Calculated properties

PET-OMat-S (machine-learned potential) predicts that intermetallic SrLa₃Mg₄ (space group Cmmm, no. 65) has a volume of 32.4 Å³/atom.

r2SCAN predicts that intermetallic Ba₃SrMg₄ (space group P4/mmm, no. 123) (ε_[001] = -1.5%, uniaxial) has a volume of 40.3 Å³/atom.

MACE-MPA-0 (machine-learned potential) gives Ca2NiCd3Ga4 (space group P-4m2) a volume of 22.0 Å³/atom.

PBEsol gives the iron germanide Fe₁₃Ge₃ (space group Pm-3m, no. 221) (ε_[110] = +0.75%, uniaxial) a volume of 11.2 Å³/atom.

PBEsol predicts that Sc₄SiGeSe₂ (space group P2/m, no. 10) has a volume of 19.9 Å³/atom.

When LiO2Cl (P42/ncm) is measured, the volume is 14.35 Å³/atom (293 K, diffraction). rev-vdW-DF2 predicts that LiO₂Cl (space group P4₂/ncm, no. 138) has a volume of 14.0 Å³/atom.

Experiment gives Ti6O (P-31m) a volume of 15.43 Å³/atom (diffraction). GFN1-xTB (tight binding) predicts that Ti6O (space group P-31m) has a volume of 15.8 Å³/atom.

PET-OMAD-S (machine-learned potential) gives the strontium mercury germanide Sr₂HgGe (space group Pm-3m, no. 221) a volume of 28.6 Å³/atom.